HSE06@PBE gives orthorhombic Si2N2O(110) surface [Cmc2_1, no. 36] (t_film = 18.9 Å) a calculated band gap of 5.3 eV.

r2SCAN predicts that CuPt-ordered In0.5Ga0.5Sb (remark: doubtful) has a density of states within about 0.2 eV of the Fermi energy of 0.010 states/eV per atom.

GLLB-SC gives trigonal BeZn3S3Se [P3m1, no. 156] a calculated band gap of 3.4 eV.

PBE gives Cd at the Li position in cubic LiSrTiH6 [F-43m, no. 216] (1 of 4 replaced) a net magnetic moment of the simulation cell (spin only) of 5.001 μB and a maximum local spin moment of 0.927 μB.

PBEsol predicts that Pb at the Ag position (next to 1 Ag and 6 In) in monoclinic Ag3In4Sb [Pm, no. 6] (dopant: Pb, 8.33%) has an a of 5.638 Å, a lattice parameter b of 4.379 Å, a c of 7.627 Å, an average distance from the impurity site to the 7 nearest atoms of 3.206 Å and a change in cell volume per atom of 2.651 %.

PBEsol gives half-Heusler TiNiSn a formation enthalpy of -0.6 eV/atom.

HSE06@PBE predicts that tetragonal LiGaS2(110) surface [I-42d, no. 122] (t_film = 6.0 Å) has an ionization potential (IP) of 6.9 eV.

MEAM (force field) gives rhombohedral NiPd(11-20) surface [R-3m, no. 166] (t_film = 5.4 Å) an E_surf of 1.7 J/m².

PBEsol gives tetragonal MoNi [P4/mmm, no. 123] a density of states within about 0.2 eV of the Fermi energy of 1.097 states/eV per atom, an average electron speed at the Fermi level of 3.835 10⁵ m/s, a G_VRH of 98.93 GPa, an E_Hill of 263.6 GPa, a c11 of 459.3 GPa and a c12 of 118.0 GPa.

PET-OMat-S+D3(BJ) (machine-learned potential) gives Pb at the Sb position in rhombohedral SbBr3 [R-3, no. 148] (1 of 8 replaced) a substitutional energy of -0.4 eV.

PBE+D3(BJ) gives a sheet of WMoSe3Te [Pmn21] (1 layer) a mh* (harmonic average over directions) of 0.595 m0.

PBEsol+U predicts that Cl at the O position (site 4 of 8) in rhombohedral NiS2O8 [R3, no. 146] (1 of 24 replaced) has a net magnetic moment of the simulation cell (spin only) of 1 μB and a maximum local spin moment of 1.407 μB.

PBEsol gives a neutral Lu vacancy defect in trigonal YLu2F9 [P-3m1, no. 164] (36 atoms per supercell) an average outward relaxation of the first-neighbor shell around the defect of 0.084 Å and a displacement d_max of the most displaced host atom of 1.594 Å.

PBEsol gives zinc-blende InP(110) surface (t_film = 6.2 Å) an E_surf of 0.7 J/m². As measured, it has a surface energy of 0.86 J/m² (single crystal, (110) face, indentation bend fracture).

HSE06@PBE predicts that hexagonal MgTe(10-10) surface [P6_3mc, no. 186] (t_film = 11.8 Å) has a calculated min. direct gap of 2.766 eV. In the lab, bulk MgTe (F-43m) shows a band gap of 3.6 eV.

PBEsol predicts that the neutral B self-interstitial in monoclinic BaB2S4 [Cc, no. 9] (28-atom supercell, referenced to the pure elements) has an E_form of 2.6 eV.

LDA predicts that a sheet of graphite (C) [P63/mmc] (3 layers) (remark: doubtful: the reference from which the result counts may be unsound) has a cleavage energy of 0.1 J/m².

r2SCAN predicts that a nanosheet of CdI2-type HfS2 (N = 3 layers) has an E_vac − E_CBM of 5.2 eV.

PBEsol gives the (001) surface of CuP2 [P21/c] (13.7 Å film) (remark: doubtful: the gap is so narrow that the bands may be crossed or inverted) a calculated band gap of 0.1 eV. In the lab, bulk CuP2 (P21/c) shows a band gap of 1.55 eV (optical absorption edge at room temperature).

PBEsol predicts that SrCaTi2O6 [I-42m] has a volume of 11 A^3/atom.

PBE predicts that Nb substituting for V in Ti2VCN2 [P-3m1] (1 in 4) has an a of 3.011 Å, a c of 7.398 Å and an average distance from the impurity site to the 6 nearest atoms of 2.139 Å.

SevenNet-0 (machine-learned potential) gives monoclinic ordered In0.5Ga0.5P0.5Sb0.5 [Pm, no. 6] a formation enthalpy of -0.2 eV/atom.

non-SCC DFTB (tight binding) gives hexagonal SiC [P6_3/mmc, no. 194] a volume of 12 A^3/atom. When SiC (R3m) is measured, the volume is 10.35 Å³/atom (diffraction).

RPBE+D3 predicts that a nanosheet of orthorhombic ordered InSe0.75S0.25 [Pmn2_1, no. 31] (N = 2 layers) has a CBM effective mass of 0.19 m0.

PBE gives trigonal SnSi2Ge3 [P3m1, no. 156] a G_VRH of 41.91 GPa, an E_Hill of 102.5 GPa, a c11 of 120.5 GPa, a c12 of 35.33 GPa, a c13 of 27.18 GPa and a c33 of 134.4 GPa.

PET-MAD-S 1.6+D3(BJ) (machine-learned potential) gives Sr2ZrTiO6 [Fm-3m] a volume of 13 A^3/atom.

PBE gives trigonal TaMoW2CN3 [P3m1, no. 156] a volume of 11 A^3/atom.

PBE+D3(BJ) predicts that the (110) surface of H4NBr [P-43m] (5.6 Å film) has an E_vac − E_CBM of 1.9 eV.

BLYP gives trigonal CdHgZnS3 [P3m1, no. 156] a calculated widest DOS gap near the Fermi level EF of 0.432 eV and a calculated HOMO-LUMO energy gap ΔEHL of 0.432 eV.

PBE predicts that orthorhombic TaSbNbAsO10 [Amm2, no. 38] has a formation enthalpy of -1.9 eV/atom.

optB88-vdW gives the (11-20) surface of AgInTe2 [R-3m] (4.2 Å film) an E_vac − E_CBM of 3.7 eV.

revPBE gives hexagonal NaNbO2(11-20) surface [P6_3/mmc, no. 194] (t_film = 4.5 Å) an ionization potential (IP) of 2.0 eV.